According to r²SCAN0, Cd2Zn2Se2TeS in P3, #143 (remark: doubtful: it includes the strain energy of another functional's geometry) has a configurational energy (P3m1 ordering taken as zero) of -20.07 meV per atom. According to mBJ, NaCuTa2O6 in R3, #146 (at 2 GPa) (remark: doubtful) has a hole conductivity effective mass (directional harmonic mean) of 4.610 m_e. According to r²SCAN, K2AgSbF6 in Fm-3m, #225 has a calculated VBM–CBM gap of 2.3 eV. At the rev-vdW-DF2 level, monoclinic MnSb2S4 in C2/m (+1.5% biaxial strain in the (001) plane) shows a magnetization M of 0.7 Bohr magnetons per atom. At the GFN1-xTB (tight binding) level, Ti2CN in P4/mmm, #123 (+1.6% uniaxial strain along [100]) shows a lowest Γ-point phonon frequency excluding acoustic modes (imaginary reported as negative) of 225.6 cm^-1. According to revTPSS, HfCoSi in F-43m, #216 has a magnetization M of 0.3 Bohr magnetons per atom. At the PET-MAD-S 1.6+D3(BJ) (machine-learned potential) level, ordered In0.5Ga0.5S in Pm, #6 shows a B_0 of 35 GPa. According to r²SCAN, ordered Sn0.25Ge0.75 in P63mc, #186 (-3% uniaxial strain along [0001]) has an avg. transverse strain ε_T of 0.536 %. At the PBEsol level, La2YAlO6 in P4/mmm, #123 shows a conduction-band effective mass of 0.63 m_e. At the PBE level, TiP in P63/mmc, #194 shows an average volume per atom of 15 Å3/atom. According to optB88-vdW, In5GaAs6 in P-4m2, #115 has an average volume per atom of 29 Å3/atom. At the PBE level, PbCdS2 in P4/mmm (at 1.5 GPa) shows a ΔV/V of -2.418 %. At the PBE level, HgSc2S4 in P-42m, #111 (on the lattice of HgGa2S4) shows a mean NN distance of 2.433 Å and an average nearest-neighbor distance at the 4-coordinate Sc site of 2.417 Å. At the MACE-MPA-0 (machine-learned potential) level, Fe2PtPd3Ni6 in Pmm2 shows a lowest Γ-point phonon frequency excluding acoustic modes (imaginary reported as negative) of 78.00 cm^-1. At the PBE level, cubic SrTiO3 in Pm-3m (remark: without LO-TO splitting) shows an ω_max(Γ) of 509 cm^-1. Experiment gives it a highest zone-centre phonon of 544 cm⁻¹ (cubic perovskite, single crystal, 300 K, infrared ellipsometry). According to Stillinger-Weber (force field), ordered Cd0.75Zn0.25S in P-43m, #215 (+4.5% shear strain between [001] and [110]) has an energy difference ΔE with respect to the unstrained lattice of 6.411 meV per atom and a stress in shear of 1.936 GPa.